Calculated properties

ReMo3S8 (space group P-6m2, hexagonal) by PBE+D3(BJ) -> density of states within about 0.4 eV of the Fermi level 0.254 states/eV per atom
Ni5CoO6 (space group P-3m1, trigonal), under biaxial strain of +1.2% in the (0001) plane by DFT-PBEsol -> magnetic moment 0.08 μB per atom
HfZrN2 (space group P-6m2) by PW91 -> formation energy -1.76 eV per atom
ZrSiO (space group P4/nmm, tetragonal) by MACE-MPA-0 (machine-learned potential) -> formation energy -1.86 eV per atom
ReTaS3Se (space group P3m1, trigonal) by DFT (LDA) (remark: doubtful: it includes the strain energy of another functional's geometry) -> formation energy -0.80 eV per atom
Zr10Al6O (space group P-31m), -3.6% biaxial strain in the (11-20) plane by DFT-PBE -> strain normal to the (11-20) plane 2.804 %
Sr2HfSnO6 (space group P4/m), +1.6% uniaxial strain along [100] by SevenNet-0 (machine-learned potential) -> volume 14.0 Å³ per atom
AlIn2ScO6 (space group R3, rhombohedral), uniaxially strained by +3% along [1-100] by DFT-PBEsol -> energy relative to the unstrained cell 6.987 meV/atom, uniaxial stress, positive in tension 6.760 GPa
ReSTe (space group P-6m2, hexagonal) by LDA (VWN) -> density of states within about 0.2 eV of the Fermi level 0.851 states/eV per atom
MgZnSnO4 (space group Imma), +2% biaxial strain in the (001) plane by SevenNet-0 (machine-learned potential) -> volume 12.3 Å³ per atom
IrLaGe3 (space group I4mm, tetragonal) by DFT-PBE (remark: without LO-TO splitting) -> highest zone-center phonon 247 cm⁻¹
MoTiSi2 (space group Pmm2, orthorhombic) by MS2 -> density of states within about 0.2 eV of the Fermi level 0.432 states/eV per atom, mean Fermi velocity 5.568 10⁵ m/s
Bi-IV (space group Cmce), +1.8% shear strain between [010] and [100] by rVV10 (remark: doubtful: the k-mesh, or the interpolation on it, may be too coarse) -> density of states within about 0.2 eV of the Fermi level 0.555 states/eV per atom
WSeS (space group P-6m2), -2.25% uniaxial strain along [11-20] by SevenNet-0+D3(BJ) (machine-learned potential) -> energy relative to the unstrained cell 3.304 meV/atom, uniaxial stress, positive in tension -2.476 GPa
Ni13Dy4C4 (space group Cmmm, orthorhombic) by DFT-PBE -> formation energy -0.35 eV per atom
MgSnO2 (space group P4mm) by vdW-DF-cx -> formation energy -1.86 eV per atom
Fe2PSe5 (space group Imma, orthorhombic) by DFT-r2SCAN (remark: doubtful: the cell isn't fully relaxed) -> density of states within about 0.4 eV of the Fermi level 0.628 states/eV per atom, largest spin moment on one atom 3.493 μB
SnGe3S4 (space group C2/m, monoclinic), under biaxial strain of -2% in the (001) plane by DFT-r2SCAN -> lattice constant a 12.62 Å, lattice constant b 3.807 Å, lattice constant c 6.989 Å, density 4.689 g/cm³, mean distance to the nearest neighbour 2.583 Å, shortest distance from Ge to its first shell of neighbours 2.491 Å
Co3Ta (space group R-3m, rhombohedral), P = 10 GPa by PET-OMAD-S (machine-learned potential) -> volume 11.1 Å³ per atom; vs lab value: Co3Ta (R-3m) at ambient pressure: volume = 12.21 Å³/atom (diffraction)
Ga10PtEu2 (space group I4/mmm, tetragonal) by PBE+U -> largest spin moment on one atom 6.730 μB
InGaS2, sheet, on the lattice of InGaSe2 by DFT-r2SCAN (remark: without LO-TO splitting) -> highest zone-center phonon 297 cm⁻¹
CdMgS2 (space group R-3m, rhombohedral) by GLLB-SC (remark: doubtful) -> hole mass (harmonic mean over directions) 0.852 m_e
4H-Si (space group P63/mmc) by MEAM (force field) -> volume 20.1 Å³ per atom; vs lab value: Si (Fd-3m): volume = 20.02 Å³/atom (298 K, diffraction)
Ga4Mn (space group Im-3m, cubic) by DFT-PBEsol -> lattice constant a 5.511 Å, density 6.622 g/cm³, mean distance to the nearest neighbour 2.386 Å; vs lab value: a = 5.596 Å (cubic PtHg4 type, 300 K, powder X-ray diffraction)
wurtzite AlN (space group P63mc) by DFT-PBE -> volume 10.7 Å³ per atom; vs lab value: volume = 10.43 Å³/atom (diffraction)
MgZnO2 (space group P-1) by MACE-MPA-0 (machine-learned potential) -> energy relative to the C2/m order 0.599 meV/atom
GeSiO4 (space group Cmmm, orthorhombic), with the lattice vectors of SnSiO4 by DFT-PBE (remark: doubtful) -> static dielectric constant 35.6
GeSi5C6 (space group P3m1, trigonal), with the lattice vectors of SnSi5C6 by GFN1-xTB (tight binding) -> calculated smallest direct gap 2.978 eV
ZnHgPb6S8 (space group P2/m, monoclinic) by DFT-PBEsol (remark: doubtful: it includes the strain energy of another functional's geometry) -> formation energy -0.46 eV per atom
ferroelectric NbLiO3, (0001) in-plane biaxial strain of +1.5%, no out-of-plane cell relaxation by DFT-PBE (remark: doubtful) -> electron effective mass 1.14 electron masses
Nd2O2S (space group P-3m1) by MACE-MPA-0 (machine-learned potential) -> volume 18.7 Å³ per atom; vs lab value: volume = 18.31 Å³/atom (diffraction)
Cd3Mg4O7 (space group Imm2) by DFT-PBEsol -> electron effective mass 0.24 electron masses